With DFT (PBE), we obtain for the (010) CrAs surface [Pnma] (5.4 Å film) a magnetic moment of 1.42 μB per atom.
Calculations on a neutral Ta-on-Nb antisite (site 1 of 2) in HfTaNb2N4 [P3m1] (32-atom cell, from the pure elements) with r2SCAN meta-GGA yield a formation energy of 0.20 eV.
With revPBE, we obtain for indium on the tin site (site 2 of 2) in SnGeSi3 [R3m] (1 in 6) a density of states within about 0.4 eV of the Fermi level of 0.086 states/eV per atom.
With DFT (PBE), we obtain for Al substituting for Co in CoPtSi4 [R-3m] (1 in 4) a density of states within about 0.4 eV of the Fermi level of 0.305 states/eV per atom.
With WC, we obtain for Fe3NiP2 [Pmn2_1] a magnetic moment of 0.61 μB per atom.
Calculations on zinc-blende HgS with PET-MAD-S 1.6 (machine-learned potential) yield a volume of 26.2 Å³ per atom. Measurements on HgS (F-43m) find a volume of 25.05 Å³/atom (diffraction).
Calculations on SrPbS2O6 [Pm] with DFT (PBE) yield a static dielectric constant of 25.8.
With PBEsol+D3(BJ), we obtain for SnSiO4 [Pc] a theoretical band gap of 2.87 eV.
Calculations on the (11-20) Hg5S3Te2 surface [R3m] (8.8 Å film) with DFT (PBE) yield an electron affinity of 4.38 eV.
Calculations on the (11-20) surface of AuInSn [P3m1] (3.7 Å film) with DFT (PBE) yield a mean distance to the nearest neighbour of 2.746 Å, a distance between the film's outermost nuclei of 1.840 Å and a shortest distance between two atoms of 2.729 Å.
With DFT (PBEsol), we obtain for Pb2TiSnO6 [Amm2] a lattice constant a of 3.995 Å, a lattice constant b of 7.966 Å and a lattice constant c of 8.237 Å.
Calculations on lanthanum on the strontium site in Sr2TiNbO6 [I4/m] (1 in 6) with vdW-DF2 (remark: doubtful: it includes the strain energy of another functional's geometry) yield a substitution energy of 0.25 eV.
Calculations on the (100) CdSiO3 surface [C2/m] (20.2 Å film) with SevenNet-l3i5+D3(BJ) (machine-learned potential) yield a surface energy of 0.35 J/m².
Calculations on the (001) B20-type RhGe surface (7.3 Å film) with DFT (PBEsol) yield a mean distance to the nearest neighbour of 2.473 Å, a distance between the film's outermost nuclei of 5.526 Å and a shortest distance between two atoms of 2.449 Å.
With DFT (PBE), we obtain for sulfur on the nitrogen site (next to 3 V and 3 Zr) in ZrV2CN2 [P3m1] (25% S) a density of states within about 0.4 eV of the Fermi level of 0.654 states/eV per atom.
Calculations on the (010) ZrTa2C3 surface [Pmmn] (6.8 Å film) with rev-vdW-DF2 yield a density of states within about 0.2 eV of the Fermi level of 0.258 states/eV per atom.
With DFT-LDA, we obtain for HfTiSi2 [Pmc2_1] a lattice constant a of 3.665 Å, a lattice constant b of 10.10 Å and a lattice constant c of 6.632 Å.
Calculations on N substituting for C (next to 4 Si) in TaSi2C2Sn [Imm2] (25% N) with TPSS yield a density of states within about 0.4 eV of the Fermi level of 0.201 states/eV per atom.
Calculations on the (110) V surface [Im-3m] (4.2 Å film) with vdW-DF-C09 yield a surface energy of 3.08 J/m². In the lab, V (bcc, Im-3m) shows a mean surface energy of 2.5 J/m².
Calculations on a neutral O vacancy (next to 4 Ca and 2 Cd) in CaCdO2 [P4/mmm] (32-atom cell) with DFT (PBEsol) yield a theoretical widest gap near the Fermi level of 0.583 eV and a theoretical gap between filled and empty levels of 0.583 eV. In the lab, undoped Cd0.5Ca0.5O (alloy, Fm-3m) shows an optical gap of 2.83 eV.
With DFT (PBE), we obtain for a neutral nitrogen monovacancy in TiNb3C2N2 [P-6m2] (32-atom cell, from the pure elements) a formation energy of 2.00 eV.
Calculations on mercury on the aluminum site in ScAlN2 [R-3m] (1 in 8) with DFT (PBE) (remark: doubtful) yield a substitution energy of 7.47 eV.
Calculations on a neutral osmium antisite on the selenium site in pyrite-type OsSe2 (24-atom cell) with r2SCAN meta-GGA (remark: doubtful) yield a density of states within about 0.4 eV of the Fermi level of 0.246 states/eV per atom.
Calculations on the (11-20) surface of InGaAsSb [R3m] (6.5 Å film) with DFT (PBEsol) yield an electron affinity of 4.73 eV.
Calculations on the neutral gallium self-interstitial in In3Ga2AlAs6 [P3m1] (36-atom cell) with DFT (PBEsol) yield a largest shift of a host atom of 0.358 Å.
Calculations on Si3Ge3N8 [R-3m] with revPBE (remark: doubtful: it includes the strain energy of another functional's geometry) yield an energy of mixing from Ge3N4 and Si3N4 in the Fd-3m structure of 81.24 meV/atom.
With revPBE, we obtain for RuIr3Si8 [Cmmm] (remark: doubtful: it includes the strain energy of another functional's geometry) a formation energy of -0.36 eV per atom.
Calculations on the (100) TiPtSi2 surface [Pmn2_1] (4.0 Å film) with DFT (PBE) yield a surface energy of 1.12 J/m².
Calculations on nitrogen on the sulfur site (site 1 of 3) in Sn4Se5S3 [Cm] (1 in 6) with r2SCAN meta-GGA yield a lattice constant a of 13.00 Å, a lattice constant b of 7.305 Å, a lattice constant c of 7.750 Å, a mean distance from the doped site to its 3 nearest neighbours of 2.151 Å and a change in volume per atom of -2.906 %.
With optB88-vdW, we obtain for Cd6S4TeSe [Cm] a density of states within about 0.4 eV of the Fermi level of 0.122 states/eV per atom.
With DFT-LDA, we obtain for the (110) surface of BeZnO2 [I-42d] (7.5 Å film) (remark: doubtful: it includes the strain energy of another functional's geometry) a surface energy of 1.76 J/m².
With DFT (PBE), we obtain for Ti substituting for Hf (site 4 of 5) in Hf5NbCN5 [P3m1] (1 in 15) a density of states within about 0.4 eV of the Fermi level of 0.313 states/eV per atom.